Simulation summary

crystal & space group & system & method & remark & result & lab value \\
\hline
rhombohedral ordered In0.2Al0.8Sb0.8As0.2 & R3m & - & PET-OMat-S (machine-learned potential) & - & compression modulus 48 GPa & - \\
monoclinic BaPbC4N4S4 & C2 & - & GGA-PBEsol & - & G_Hill 10.30 GPa; E_VRH 26.83 GPa; highest phonon frequency at q = 0 for the cell used in the calculation 2041 cm⁻¹; mixing energy relative to PbC2N2S2 and BaC2N2S2 in the C2/c structure 5.419 meV/atom; polycrystalline Poisson's ratio ν (Hill average) 0.302; polycrystalline longitudinal elastic wave velocity v_l 3.235 km/s & - \\
tetragonal LuScO2S & P4mm & - & GGA-PBEsol & - & min. optical phonon freq. at Γ (imag. as negative) 120.2 cm⁻¹; average high-frequency dielectric constant 5.126; κ_l,avg (300 K) 8.940 W/mK; lattice contribution to the thermal conductivity normal to the c axis at 300 K 9.965 W/mK; isotopically pure lattice thermal conductivity κ_pure at 300 K, averaged over x, y and z 8.953 W/mK; n_∞ (orientational average) 2.264 & - \\
tetragonal Sr2ZnAl7 intermetallic & P-4m2 & - & r²SCAN & doubtful & c-axis ρ_e-ph at 300 K 88.83 μΩ·cm & - \\
monoclinic Cd2Mg4SOTe4 & C2 & - & mBJ & doubtful & m_h* (harmonic average over directions) 0.541 m_e & - \\
IrO2 & P42/mnm & +2% uniaxial strain along [100], other dimensions held & GGA-PBEsol & without LO-TO splitting & highest phonon wavenumber at q = 0 (without LO–TO splitting) 721 cm⁻¹ & unstrained IrO2 (rutile, P42/mnm): highest zone-centre phonon = 752 cm⁻¹ (Raman scattering) \\
monoclinic rubidium silver gold chloride (Rb3Ag2AuCl6) & C2/m & constrained to the K3Ag2AuCl6 lattice & RS-DDH & - & calculated minimum direct energy gap 7.140 eV & - \\
monoclinic hafnium tin sulfide (Hf3SnS8) & P2 & - & PBEsol+D3(BJ)-ATM & - & mean atomic volume 21 Å³ per atom & - \\
orthorhombic lead oxide (Pb3O4) & Pbam & biaxial ε_∥ = +1.5%, (100) plane & r²SCAN & without LO-TO splitting & highest phonon wavenumber at q = 0 (without LO–TO splitting) 506 cm⁻¹ & unstrained Pb3O4 (minium, P42/mbc): highest zone-centre phonon = 548 cm⁻¹ (powder, 295 K, micro-Raman) \\
tetragonal SrPtSn intermetallic & P4/nmm & - & r2SCAN+SOC & - & mean atomic volume 27 Å³ per atom & SrPtSn (Pnma): volume = 23.97 Å³/atom (diffraction) \\
HfPtPdAu & I-4m2 & on the lattice of HfPtPdCu & GGA-PBEsol & - & density of states within about 0.2 eV of the Fermi energy 0.269 states/eV per atom; average Fermi velocity 6.943 10⁵ m/s & - \\
CuTlTe2 & I-42d & - & GGA-PBEsol & - & E_f -0.1 eV/atom & CuTlTe2 (phase not stated): formation enthalpy = -72.6 kJ/mol (298 K, EMF) \\